First-principles data

Within DFT-PBEsol, BaSiCO (P3m1) (remark: without LO-TO splitting) is found to have a highest optical phonon frequency at Γ of 640 cm-1. Within MACE-MPA-0 (machine-learned potential), Ga$_{3}$AlSb$_{3}$As (R3m) is found to have a G$_{Hill}$ of 25.81 GPa, an isotropic Young's modulus in the Voigt–Reuss–Hill (VRH) scheme of 66.21 GPa, an elastic stiffness constant C$_{11}$ of 90.97 GPa, an elastic stiffness constant C$_{12}$ of 33.30 GPa, an elastic stiffness constant C$_{13}$ of 27.04 GPa and an elastic stiffness constant C$_{33}$ of 100.4 GPa. MoIr (R$\bar{3}$m) was studied in DFT-r2SCAN, where its crystal density equals 16.09 g/cm³, its average nearest-neighbor distance equals 2.747 Å, its cell parameter a equals 2.747 Å, its unit cell dimension c equals 13.65 Å and its d$_{min}$(Ir–any atom) equals 2.747 Å. Ca$_{4}$PdO$_{6}$ (R$\bar{3}$c) was studied in DFT-PBE, where its minimum optical phonon frequency ω$_{min}$ at the Γ point (imaginary modes negative) equals 104.4 cm-1, its average electronic part of the relative permittivity equals 5.109 and its n$_{∞}$ (orientational average) equals 2.260. Within DFT-PBEsol, tungsten phosphide (WP) (Fm$\bar{3}$m) is found to have a DOS near E$_{F}$ (about ±0.2 eV) of 1.005 states/eV per atom and an energy relative to the WC-type phase of 830.1 meV per atom. InAlO$_{3}$ (P6$_{3}$/mmc) was studied in DFT-r2SCAN, where its average electron effective mass equals 0.29 m0. ordered ZnTe$_{0.25}$Se$_{0.75}$ (P$\bar{4}$3m) was studied in DFT-PBEsol, where its elastic stiffness constant C$_{44}$ equals 37.28 GPa. Mg$_{7}$La (P4/mmm) was studied in DFT-PBEsol, where its elastic stiffness constant C$_{33}$ equals 49.90 GPa and its elastic stiffness constant C$_{44}$ equals 37.35 GPa. Within DFT-r2SCAN, Mg2SnGeO6 (R3) is found to have a calculated band gap E$_{g}$ of 3.63 eV. Li$_{2}$BiSbS$_{4}$ (Pmma) was studied in PET-OMAD-S (machine-learned potential), where its volume equals 20.2 Å³ per atom. Within WC, MgZn$_{2}$Se$_{3}$ (Imm2) (+4.5% [001] uniaxial strain) is found to have an average electron effective mass of 0.12 m0. Sr$_{3}$PbTi$_{2}$O$_{9}$ (P4/mmm) was studied in DFT-PBE, where its volume equals 13.4 Å³ per atom. Within DFT-r2SCAN, ordered Ga$_{0.2}$Al$_{0.8}$As (Cm) (-1% [001] uniaxial strain) is found to have a longest As–X distance (X = first-shell neighbor) of 2.459 Å and an average transverse strain of 0.196 %. AgAu$_{2}$Sn (F$\bar{4}$3m) was studied in revTPSS (remark: doubtful: it includes the strain energy of another functional's geometry), where its ΔE$_{f}$ equals -0.07 eV atom⁻¹. PdNiSi$_{2}$ (Pmc2$_{1}$) (-1.6% [100] uniaxial strain) was studied in DFT-PBEsol, where its volume equals 13.1 Å³ per atom. Within MACE-MPA-0 (machine-learned potential), Ni2AuSn (P4/mmm) is found to have a relative energy vs. Fm$\bar{3}$m ordering of 20.57 meV per atom. AlSc$_{2}$N$_{3}$ (C2/m) (C2/m ordering, 50% unlike pairs) was studied in DFT-r2SCAN, where its ΔE$_{f}$ equals -1.85 eV atom⁻¹. Within DFT-r2SCAN, lanthanum oxide (La$_{2}$O$_{3}$) (Ia$\bar{3}$) (lattice fixed to that of Gd$_{2}$O$_{3}$) is found to have a m$_{h}$* (harmonic average over directions) of 1.442 m0. ScGaGeSiO7 (P1) (-1% biaxial strain in the (001) plane) was studied in DFT-PBEsol, where its average electron effective mass equals 0.44 m0. When CoFe (Pm-3m) is measured, the volume is 11.66 Å³/atom (diffraction). CoFe (R$\bar{3}$m) was studied in MEAM (force field), where its volume equals 11.6 Å³ per atom. GeBiSbSe$_{4}$ (I$\bar{4}$m2) was studied in DFT (LDA), where its minimum optical phonon frequency ω$_{min}$ at the Γ point (imaginary modes negative) equals -109.6 cm-1. ordered Hg$_{0.5}$Zn$_{0.5}$Se (R$\bar{3}$m) was studied in PET-MAD-S 1.6 (machine-learned potential) (remark: without LO-TO splitting), where its highest optical phonon frequency at Γ equals 163 cm-1. Within SevenNet-l3i5 (machine-learned potential), In$_{3}$GaAlAs$_{5}$ (Cm) (remark: without LO-TO splitting) is found to have a highest optical phonon frequency at Γ of 323 cm-1. Within DFT-PBEsol, YScAl$_{2}$N$_{4}$ (Pmmm) is found to have a m$_{h}$* (harmonic average over directions) of 0.297 m0. fluorite titanium dioxide was studied in SevenNet-l3i5 (machine-learned potential), where its relative energy vs. the P6422 polymorph equals 252.2 meV per atom. Mo$_{6}$PbSn (Pm$\bar{3}$) was studied in PET-OMAD-S (machine-learned potential), where its minimum optical phonon frequency ω$_{min}$ at the Γ point (imaginary modes negative) equals 96.38 cm-1. MgCdSn$_{2}$O$_{4}$ (Pm) (pressure: 12 GPa) was studied in PBE+D3(BJ), where its cell parameter a equals 4.907 Å, its unit-cell edge length b equals 3.277 Å, its unit cell dimension c equals 6.966 Å, its crystal density equals 6.525 g/cm³, its average nearest-neighbor distance equals 2.043 Å and its minimum distance from Cd to its nearest neighbors equals 2.156 Å. Ga$_{5}$NP$_{3}$As (Imm2) was studied in GFN1-xTB (tight binding), where its volume equals 20.7 Å³ per atom. Sc$_{2}$GaN$_{3}$ (P$\bar{6}$m2) (P3m1 ordering, 33% unlike pairs) was studied in DFT-PBE, where its ΔE relative to the P3m1 ordered structure (17% unlike pairs) equals 12.61 meV per atom. TiSiC$_{2}$ (P3m1) (P3m1 ordering, 12% unlike pairs) was studied in rev-vdW-DF2 (remark: doubtful: it includes the strain energy of another functional's geometry), where its ΔE relative to the P3m1 ordered structure (25% unlike pairs) equals -19.95 meV per atom. WMo$_{6}$CrN$_{8}$ (Pm) ((001) plane strained biaxially by -1%) was studied in DFT-PBE, where its DOS near E$_{F}$ (about ±0.4 eV) equals 0.448 states/eV per atom. Within DFT-PBEsol, YGaN$_{2}$ (P4/mmm) is found to have an elastic stiffness constant C$_{44}$ of 102.5 GPa.